[PBE+D3(BJ)] TaSe2 (P63/mmc): volume = 21 Å³/atom [observed: volume = 21.58 Å³/atom (diffraction)]
[LDA] Mg3S2Se (P-3m1), As incorporated on the Se sublattice (As_Se), site fraction 1/4 (remark: doubtful: the moment doesn't fit the electron count, so bands are partly filled on this k-mesh): calculated widest gap near the Fermi level = 1.029 eV, calculated gap between filled and empty levels = 0.000 eV
[PBE] (11-20) Al2BAs3 surface (P3m1), 3.8 Å slab: electron affinity = 3.9 eV
[AM05] cubic ZnS: bulk modulus = 75 GPa [observed: bulk modulus = 77.1 GPa (sphalerite, 298 K, adiabatic, from single-crystal constants)]
[PBEsol] Mg2HfTiO6 (R3m) (remark: doubtful: it includes the strain energy of another functional's geometry): formation energy = -2.8 eV/atom
[PBEsol] (100) LaCu2Si2 surface (I4/mmm), 4.1 Å slab: surface energy = 1.6 J/m2
[r2SCAN] NbSi2C3 (P3m1), neutral vacant Si site (Va_Si) (site 2 of 2), supercell of 24 atoms: density of states within about 0.4 eV of the Fermi level = 0.240 states/eV per atom
[RPBE] (11-20) hexagonal close-packed Pt surface, 6.9 Å slab (remark: doubtful: it includes the strain energy of another functional's geometry): surface energy = 1.7 J/m2 [observed: Pt (Fm-3m): mean surface energy = 2.28 J/m² (at the melting point)]
[PBE] W: density of states at the Fermi level = 0.425 states/eV per atom, mean Fermi velocity = 8.104 10⁵ m/s
[PBEsol+D3(BJ)] beta-MgCl2 (P-3m1): bulk modulus = 26 GPa
[HSE06@PBE] KNaPd4O6 (R3m): calculated band gap = 1.6 eV
[LAK] HfSnN2Cl2, free-standing 2D crystal: ionization potential = 7.4 eV
[PBEsol] (100) Zr3Ga2 surface (P4/mbm), 10.9 Å slab: work function = 3.7 eV
[PBE] Al2AsP (P3m1), neutral Al vacancy (next to 3 As and 1 P), 36-atom cell, from the pure elements: formation energy = 3.9 eV
[BLYP] Au, (111) film, about 12 Å thick, with Ni for the outermost Au: density of states within about 0.2 eV of the Fermi level = 1.670 states/eV per atom, spin polarisation near the Fermi level = -78.26 %, largest spin moment on one atom = 0.554 μB
[vdW-DF] Sc2AlN3 (P-3m1), (10-10) surface, 5.3 Å film: electron affinity = 3.0 eV
[LDA] (100) SrLaCuO4 surface (I4mm), 3.8 Å slab: electron affinity = 4.6 eV
[PBE] Zn2Cd6S3Se5 (Cm): mean distance from Zn to its 4 nearest neighbours = 2.506 Å
[SevenNet-0 (machine-learned potential)] Ta2O5 (Pbam): formation energy = -2.8 eV/atom [observed: Ta2O5 (phase not stated): formation enthalpy = -489 kcal/mol, or -3.029 eV/atom (298 K)]
[HSEsol] GeSc2Se2Te2 (Imm2), (010) surface, 8.5 Å film: ionization potential = 5.2 eV
[r²SCAN+SOC] Mo5B6 (Cmmm): density of states within about 0.4 eV of the Fermi level = 0.378 states/eV per atom
[PET-MAD-S 1.6 (machine-learned potential)] AuCuAl4 (Cmme): volume = 16 Å³/atom
[PBEsol] GaAlNAs (P3m1), P incorporated on the As sublattice (P_As), site fraction 1/9: density of states within about 0.4 eV of the Fermi level = 0.136 states/eV per atom
[MS2] r-BN (R3m), free-standing 2D crystal, thickness 1 layer: ionization potential = 5.9 eV
[PBE] In2GaAlSb4 (R3m) (remark: without LO-TO splitting): highest zone-center phonon = 301 cm-1
[PBE0@PBE] SnSi4C5 (R3m), neutral C-on-Si antisite (site 3 of 4), 40-atom cell: calculated widest gap near the Fermi level = 2.258 eV, calculated gap between filled and empty levels = 2.258 eV
[RPBE] WVO4 (Cmmm): density of states within about 0.2 eV of the Fermi level = 0.405 states/eV per atom, spin polarisation near the Fermi level = 72.79 %, largest spin moment on one atom = 1.710 μB
[HSE06@PBE] (010) HfZrO4 surface (Pmmn), 5.4 Å slab: calculated smallest direct gap = 4.410 eV
[vdW-DF-cx] (11-20) BaZrPI surface (R3m), 8.1 Å slab: work function = 2.4 eV
[PBEsol] Cr2SbTe (P-6m2), (11-20) surface, 4.0 Å film: work function = 4.5 eV
[PBEsol] tetragonal BaTiO3 (P4mm): calculated widest gap near the Fermi level = 1.722 eV, calculated gap between filled and empty levels = 1.722 eV [observed: band gap = 3.3 eV (tetragonal)]
[HSE06] Mg2ZnPAs (P3m1): calculated widest gap near the Fermi level = 1.345 eV, calculated gap between filled and empty levels = 1.345 eV